DFT results

Formula  Symmetry  Method  K_0 [GPa]  lab value
Cu4TiLi  F-43m  GGA-PBEsol  124  -
In4AlPAs4  Imm2  GGA-PBEsol  61  -
BiRb2CsF6  R3  GGA-PBEsol  24  -
V6Mo3Mn2Cr  Cmmm  GGA-PBEsol  245  -
ThAgLiRb2O4  Cm  HSE12  48  -
Ta4Ni3  P6/mmm  HSE  227  -
ordered Hf0.5Zr0.5As0.5P0.5  R3m  PET-OMat-S (machine-learned potential)  130  -
ordered CdS0.5Se0.25Te0.25  I-42m  Stillinger-Weber (force field)  54  -
Y2S2Se  Immm  GGA-PBEsol  54  -
ZnPd2Mg6  P-3m1  PET-MAD-S 1.6 (machine-learned potential)  61  -
Sn11C  P3m1  MACE-MPA-0 (machine-learned potential)  41  -
ordered Zn0.25Hg0.75S0.75Se0.25  R3m  Stillinger-Weber (force field)  73  -
In3ZnLaBa  P3m1  MACE-MPA-0 (machine-learned potential)  30  -
Al4Cu2RuIr  P3m1  PET-OMat-S (machine-learned potential)  143  -
ZnLi2SiTe4  I-42m  GGA-PBEsol  32  -
ZrAu3NaSe4  P-43m  PET-OMat-S+D3(BJ) (machine-learned potential)  43  -
BeCdSi2As4  I-4  r²SCAN  75  -
W2CSi  Pmm2  HSE  274  -
ordered PbGe0.5Si4.5  P3m1  HSE  76  -
NaSr2AcTe3Se  Pm  GGA-PBEsol  36  -
ZrLaAs  P4/nmm  HSEsol  88  -
AgNaS  F-43m  PET-MAD-S 1.6+D3(BJ) (machine-learned potential)  49  -
TaNa7O6  R3  GGA-PBEsol  68  -
HfSc2Cu3Al6  C2/m  PET-MAD-S 1.6 (machine-learned potential)  95  -
Y2C3N6  C2/m  PET-MAD-S 1.6 (machine-learned potential)  103  -
GaNaSbH  P3m1  GGA-PBEsol  28  -
Sn2ZrS4Se2  P3m1  rVV10  36  -
CuW2  Fmmm  GGA-PBEsol  262  -
ordered Cd0.2Hg0.6Zn0.2Se  R3m  GGA-PBEsol  53  -
Pd6GeSi2  P-6  GGA-PBEsol  191  -
magnesium oxide  Fm-3m  r²SCAN  171  bulk modulus 161.6 GPa (rocksalt, single crystal, ultrasonic resonance)
Cs2SCl6  Fm-3m  WC  11  -